[PBE] NaAg2SbS4 (space group I-42m), at 2 GPa: cell volume per atom = 24.8 Å^3/atom
[MACE-MPA-0 (machine-learned potential)] PtNiCu2Al4 (space group No. 47), -1% biaxial strain in the (001) plane (remark: doubtful: it relaxed to a cell whose proportions differ from the given one's by over 8%): cell volume per atom = 13.2 Å^3/atom
[PBEsol] lacunar spinel Mo4AlS8 (space group No. 216), -0.75% biaxial strain in the (001) plane: cell volume per atom = 17.2 Å^3/atom [expt.: unstrained Mo4AlS8 (F-43m): volume 17.65 Å³/atom (diffraction)]
[GFN1-xTB (tight binding)] W2MoS9 (space group No. 65): cell volume per atom = 27.5 Å^3/atom
[PBEsol] orthorhombic NiSi (space group No. 62), +1.6% biaxial strain in the (001) plane: cell volume per atom = 12.0 Å^3/atom [expt.: unstrained NiSi (Pnma): volume 12.09 Å³/atom (diffraction)]
[PBE] Sr3HfF10 (space group No. 47): cell volume per atom = 13.9 Å^3/atom
[r2SCAN] TiRu3Al6 (space group No. 38), -1% biaxial strain in the (010) plane: cell volume per atom = 13.9 Å^3/atom
[PBE+D3(BJ)] W2Mo2SeS7 (space group No. 8): cell volume per atom = 17.6 Å^3/atom
[PBE] Ni2Ge (space group No. 194): cell volume per atom = 12.0 Å^3/atom
[LDA] PbZnSe2 (space group No. 166): cell volume per atom = 22.2 Å^3/atom
[PBEsol] TiSn3S6Se2 (space group No. 8), +2.4% biaxial strain in the (001) plane: cell volume per atom = 24.0 Å^3/atom
[SevenNet-l3i5 (machine-learned potential)] ZrPt3Si4 (space group No. 6): cell volume per atom = 16.4 Å^3/atom
[LDA] SnSi2C3 (space group No. 119): cell volume per atom = 11.6 Å^3/atom
[r2SCAN] Sn4GeSi7 (space group No. 8), -2% uniaxial strain along [010]: cell volume per atom = 24.6 Å^3/atom
[rev-vdW-DF2] hexagonal Ge2Sb2Te5 (space group No. 164), +2% uniaxial strain along [1-100]: cell volume per atom = 30.4 Å^3/atom
[PBE+U] Tl2AuCoF6 (space group No. 2): cell volume per atom = 17.3 Å^3/atom
[PET-OMat-S (machine-learned potential)] La2O2Te (space group No. 139): cell volume per atom = 22.6 Å^3/atom [expt.: volume 22.13 Å³/atom (diffraction)]
[CHGNet 0.3.0 (machine-learned potential)] D022 NbPd3 (space group No. 139): cell volume per atom = 15.7 Å^3/atom [expt.: volume 14.90 Å³/atom (diffraction)]
[PBE+D3] 27R-SiC: cell volume per atom = 10.4 Å^3/atom [expt.: volume 10.34 Å³/atom (27-layer polytype, diffraction)]
[LDA] wurtzite CdTe (space group No. 186): cell volume per atom = 32.9 Å^3/atom [expt.: CdTe (F-43m): volume 34.01 Å³/atom (diffraction)]
[rev-vdW-DF2] Ge2SbGaTe5 (space group No. 156): cell volume per atom = 28.4 Å^3/atom
[PBEsol] ordered Ta1.5Nb1.5Sn (space group No. 25), +2% uniaxial strain along [100]: cell volume per atom = 18.3 Å^3/atom
[PBE] open-framework Si (Si24) (space group Cmcm), at 8 GPa: cell volume per atom = 20.2 Å^3/atom [expt.: Si (Fd-3m) at ambient pressure: volume 20.02 Å³/atom (diffraction)]
[PBE+D3(BJ)] ZrPtSe4 (space group P2/m), +3% uniaxial strain along [100]: cell volume per atom = 22.7 Å^3/atom